DFT-HSE06 predicts that monoclinic Y₂Ga₂AlBAs₆ (space group C2) has a density of 4.550 g cm⁻³, an average nearest-neighbor distance of 2.397 Å, a cell length a of 5.826 Å, a length of lattice vector b of 17.90 Å, a cell length c of 5.631 Å and an interaxial angle β in the conventional cell of 90.66 degrees.
PET-OMAD-S (machine-learned potential) predicts that tetragonal Ti₂Li (space group I4/mmm) (remark: without LO-TO splitting) has a maximum zone-center phonon frequency (no LO-TO splitting) of 328 1/cm.
PET-OMAD-S+D3(BJ) (machine-learned potential) predicts that trigonal ZrTiSnS₆ (space group P3m1) (under uniaxial strain of +2% in the [11-20] direction) has a lowest q = 0 optical phonon frequency ν_opt (minus sign if imaginary) of 33.88 1/cm.
DFT-HSE06 gives PtZnGe4N4 (space group P42/mcm) a density of 3.176 g cm⁻³, an average nearest-neighbor distance of 1.728 Å, a cell length a of 6.476 Å, a cell length c of 15.13 Å and a mean first-shell distance at the Ge site of 1.619 Å.
HSE06+D3(BJ) gives trigonal PtZr₂S₃Se₃ (space group P3m1) an enthalpy of formation of -1.3 eV atom⁻¹.
DFT-HSE06 gives rhombohedral CdAl₄As₄S (space group R3m) (-0.75% (0001) biaxial strain) a calculated minimum direct energy gap of 2.418 eV.
DFT-HSE06 gives monoclinic Cu₂MgSiO₄ (space group C2/m) (remark: doubtful) a hole effective mass (harmonic mean over directions) of 2.470 m0.
When InCuS2 (I-42d) is measured, the volume is 21.04 Å³/atom (diffraction). optB88-vdW gives CuAu-ordered InCuS2 (space group P-4m2) an atomic volume of 22 Å³ per atom.
DFT-r2SCAN gives rhombohedral ordered InAs₀.₆Sb₀.₄ (space group R3m) a density of 5.555 g cm⁻³, an average nearest-neighbor distance of 2.683 Å, a cell length a of 4.450 Å, a cell length c of 54.52 Å and an average distance from the In site to its 4 nearest neighbors of 2.727 Å.
HISS gives Heusler TiCu₂Al (+1.6% (001) biaxial strain) a lowest q = 0 optical phonon frequency ν_opt (minus sign if imaginary) of 146.9 1/cm.
MACE-MPA-0 (machine-learned potential) gives monoclinic ordered Mg₀.₇₅Zn₀.₂₅Se₀.₂₅Te₀.₇₅ (space group Pm) an enthalpy of formation of -0.9 eV atom⁻¹.
DFT-PBEsol gives rhombohedral BeZn₃S₂Se₂ (space group R3m) an effective mass of electrons of 0.17 m0.
DFT-PBEsol gives rhombohedral HfCoNiSi₃ (space group R3m) (+0.5% (0001) biaxial strain) a lowest q = 0 optical phonon frequency ν_opt (minus sign if imaginary) of 109.4 1/cm.
M06-SX gives tetragonal BaAgSeF (space group P4/nmm) (under uniaxial strain of +1% in the [100] direction) a calculated minimum direct energy gap of 2.370 eV.
DFT-r2SCAN predicts that CsBrF2 (space group Pnnm) (+0.5% biaxial strain in the (010) plane) has a longest F bond length in the first coordination shell of 1.973 Å and a lattice strain Δd/d0 of the (010) planes of -0.422 %.
DFT-HSE06 predicts that monoclinic Nb₁₀CoRh (space group C2/m) (-1.5% (100) biaxial strain) has an atomic volume of 16 Å³ per atom.
DFT-PBEsol predicts that orthorhombic Ca₄MgTe₅ (space group Immm) (+2% (001) biaxial strain) has an E(ε) − E(0) of 6.011 meV atom⁻¹ and an average of the two in-plane principal stresses (tension taken as positive) of 1.556 GPa.
PET-OMAD-S (machine-learned potential) gives hexagonal BaAgSb (space group P-6m2) a Voigt–Reuss–Hill shear modulus of 23.50 GPa, a Hill Young's modulus EH of 59.30 GPa, an elastic modulus C11 of 95.43 GPa, an elastic modulus C12 of 35.13 GPa, an elastic modulus C13 of 19.02 GPa and an elastic modulus C33 of 55.28 GPa.
mBEEF gives tetragonal BaBe₂As₂ (space group I4/mmm) an atomic volume of 20 Å³ per atom.
DFT-PBEsol predicts that tetragonal Y₃ZnIn₂ (space group P4/mmm) has an atomic volume of 24 Å³ per atom.
DFT-r2SCAN predicts that MgCdZn3Te5 (space group R3m) has an atomic volume of 31 Å³ per atom.
DFT (LDA) gives trigonal AlGeO₃ (space group P-31m) a calculated minimum direct energy gap of 3.334 eV.
DFT-PBEsol predicts that triclinic ZnGaAlSeS₂Te (space group P1) has a lowest q = 0 optical phonon frequency ν_opt (minus sign if imaginary) of 72.99 1/cm, an average electronic part of the relative permittivity of 7.214 and a mean long-wavelength refractive index of 2.686.
vdW-DF3-opt1 predicts that AlPGeS (space group P3m1) has a calculated minimum direct energy gap of 1.446 eV.
r2SCAN-L gives trigonal Mo₄Si₂CN (space group P-3m1) a DOS within ~0.2 eV of EF of 0.821 states/eV per atom.
r2SCAN+SOC predicts that Tl2In3Br3I2 (space group C2/m) (remark: doubtful: it includes the strain energy of another functional's geometry) has an enthalpy of formation of -0.8 eV atom⁻¹.
DFT-PBEsol predicts that Ta2HfMoP4 (space group Pmm2) has a calculated band-gap energy of 0.0 eV.
DFT-r2SCAN predicts that orthorhombic HfTaNbC₃ (space group Imm2) has an enthalpy of formation of -0.9 eV atom⁻¹.
DFT-HSE06 gives orthorhombic HfZr₂Co₃Zn₃In₃ (space group Imm2) (+1.5% (001) biaxial strain) (remark: doubtful: the gap is so narrow that the bands may be crossed or inverted) a calculated band-gap energy of 0.1 eV.
rev-vdW-DF2 gives triclinic Ta₈MnMo (space group P-1) (at a pressure of 7.5 GPa) a calculated band-gap energy of 0.0 eV.
CAM-B3LYP gives chalcopyrite CuBSe₂ (under uniaxial strain of -3% in the [001] direction) an atomic volume of 17 Å³ per atom.
Measurements on unstrained SnTe (rock salt, Fm-3m) find a zone-centre TO phonon of 3.2 meV (4 K). DFT-PBEsol predicts that rock-salt SnTe (under uniaxial strain of -1.5% in the [001] direction) (remark: without LO-TO splitting) has a maximum zone-center phonon frequency (no LO-TO splitting) of 49 1/cm.